Computed values

formula & space group & system & theory & result & measured \\
\hline
Hf$_{3}$Zr$_{5}$N$_{8}$ & P$\bar{6}$m2 & -0.75% uniaxial strain parallel to [0001] & DFT-r2SCAN & mean density of states in a window of roughly ±0.4 eV centred on E$_{F}$ 0.234 states/eV per atom; strain energy per atom 1.218 meV/atom; axial stress under uniaxial loading (tensile positive) -4.035 GPa & - \\
Ge$_{3}$N$_{2}$ & R3m & - & DFT-PBE & mean atomic volume 14.1 A^3/atom & - \\
CsAu & Pm-3m & -0.75% uniaxial strain along [111] & optB88-vdW & average electron effective mass 0.22 m₀ & - \\
VOCl & Pmmn & ε$_{biax}$ = +2.25% in the (001) plane & r2SCAN+rVV10 & mean atomic volume 16.7 A^3/atom & unstrained VOCl (Pmmn): volume = 16.44 Å³/atom (diffraction) \\
NaBiTeSe & P3m1 & P3m1 order with 67% unlike pairs & PBE+D3 & mean atomic volume 38.6 A^3/atom & - \\
ZrTi$_{3}$Si$_{8}$ & Pmm2 & - & DFT (LDA) & calculated energy band gap 0.00 eV & - \\
ZnS & P3m1 & ε$_{biax}$ = +1.2% in the (0001) plane & DFT-PBE & unit cell dimension a 3.896 angstrom; cell length c 49.96 angstrom; density ρ 3.941 g/cm³; average distance from each atom to its closest neighbor 2.361 angstrom; shortest bond length from S to its first coordination sphere 2.359 angstrom; longest center-to-vertex distance in the S coordination polyhedron 2.377 angstrom & unstrained ZnS (α, P63mc): density = 4.087 g/cm³ \\
Cd$_{3}$SSe$_{2}$ & Cm & - & DFT-PBE & density ρ 5.108 g/cm³; average distance from each atom to its closest neighbor 2.618 angstrom; unit cell dimension a 7.486 angstrom; length of lattice vector b 12.97 angstrom; cell length c 7.489 angstrom; lattice angle β of the conventional cell 109.4 ° & - \\